Simulation summary

When TaCrB [Pnma] is calculated with r²SCAN, the single-crystal elastic constant C44 is 219 GPa, the single-crystal elastic constant C55 is 181 GPa and the single-crystal elastic constant C66 is 238 GPa.
When scheelite scandium orthovanadate is calculated with r²SCAN, the mean atomic volume is 10.4 Å3/atom. When ScVO4 (I41/amd) is measured, the volume is 11.72 Å³/atom (diffraction).
When InSnICl2 [P1] is calculated with r2SCAN+rVV10, the formation energy from the elements is -0.88 eV atom⁻¹.
When Na₃Y₃PaS₈ [R-3m] is calculated with r²SCAN, the m_e* is 1.00 m_e.
When Sr₂Bi₂O₇ [Imma] is calculated with r²SCAN, the single-crystal elastic constant C11 is 224 GPa, the single-crystal elastic constant C12 is 88.0 GPa, the single-crystal elastic constant C13 is 60.8 GPa, the single-crystal elastic constant C22 is 185 GPa, the single-crystal elastic constant C23 is 77.0 GPa and the single-crystal elastic constant C33 is 198 GPa.
We ran HSE on Ca2IBr3 [R-3m] and found that its calculated bandgap is 5.10 eV.
We ran r²SCAN on Zn₃Ga₂ [R-3m] and found that its width of the photon-energy range with hyperbolic dispersion is 0.00 eV and its ⟨ε_2^inter⟩ (800–2500 nm) is 86.
When Ag₄Zn₂Sn [I4/mmm] is calculated with r²SCAN, the B_0 is 87 GPa.